SrHgTe2 (strontium mercury telluride) in #12 | HSE06 hybrid DFT | calculated electronic band gap 1.84 eV
MnTi2S6 in P-3m1 | r2SCAN+rVV10 | calculated density 3.35 g/cm³ | ΔE vs. competing phases 0 meV per atom | atomisation energy per atom 4.80 eV atom⁻¹
HgIBr in P212121 | HSE06 hybrid DFT | calculated direct band gap 2.90 eV [experiment: HgIBr (alloy, Cmc21): band gap 2.7 eV (approximate absorption edge from UV-vis diffuse reflectance)]
NbSiAs in #129 | r2SCAN meta-GGA | mean atomic volume 16.2 Å^3/atom [experiment: volume 16.04 Å³/atom (diffraction)]
KB2O3F in #150 | r2SCAN meta-GGA | bulk modulus 53 GPa
EuH2B2O5 in #157 | r2SCAN meta-GGA (remark: the magnetic order is undecided) | net magnetic moment μ 0.70 μ_B/atom
KTaN2 (potassium tantalum nitride) in #33 | DFT (PBE) | calculated density 5.41 g/cm³ | atomisation energy per atom 5.82 eV atom⁻¹
LaBa2SbO6 in #225 | DD-r2SCANH with spin-orbit coupling | excess of the smallest direct bandgap over the fundamental bandgap at the DD-r2SCANH level 0.00 eV